Formula, Symmetry, expt., Theory, Result
brannerite-type ZnV2O6, C2/m, "smallest direct gap = 2.6 eV (powder, diffuse reflectance); ZnV2O6 (C2): density = 4350 kg/m³", r2SCANh, theoretical minimum vertical gap between the valence and conduction bands 3.64 eV; ρ 4.34 g/cm^3; energy above the convex hull of competing phases 6 meV atom⁻¹
CaB2O4, Pbcn, density = 2.7 g/cm³ (orthorhombic), HSE06, theoretical minimum vertical gap between the valence and conduction bands 7.21 eV; ρ 2.67 g/cm^3; energy above the convex hull of competing phases 24 meV atom⁻¹
Cu3GeO4, P2/m, -, r2SCANh, theoretical minimum vertical gap between the valence and conduction bands 2.14 eV; ρ 6.24 g/cm^3; energy above the convex hull of competing phases 12 meV atom⁻¹
zinc metagermanate (ZnGeO3), Pca21, -, HSE06, theoretical minimum vertical gap between the valence and conduction bands 3.77 eV
AgZnAuSiTe4, I-4, -, HSE06+D3, theoretical minimum vertical gap between the valence and conduction bands 1.35 eV; ρ 6.71 g/cm^3; energy above the convex hull of competing phases 29 meV atom⁻¹
red lead (Pb3O4), Pbam, -, r²SCAN, theoretical minimum vertical gap between the valence and conduction bands 1.91 eV
NaIn3S5, Pbam, -, HSE06, theoretical minimum vertical gap between the valence and conduction bands 2.27 eV
HgTe2, P-421m, -, HSE06, theoretical minimum vertical gap between the valence and conduction bands 1.61 eV
thallium indium diselenide (TlInSe2), R3m, "TlInSe2 (TlSe type, I4/mcm): smallest direct gap = 1.36 eV (single crystal, forbidden direct transition fit, optical absorption)", r²SCAN, theoretical minimum vertical gap between the valence and conduction bands 1.00 eV
Cu2SiO3, Cmc21, -, HSE06, theoretical minimum vertical gap between the valence and conduction bands 3.06 eV; ρ 4.44 g/cm^3; energy above the convex hull of competing phases 121 meV atom⁻¹
beta-lutetium borate, -, -, HSE06, theoretical minimum vertical gap between the valence and conduction bands 7.35 eV
Ca2CrRe2O12, Pbcn, -, r²SCAN, theoretical minimum vertical gap between the valence and conduction bands 3.32 eV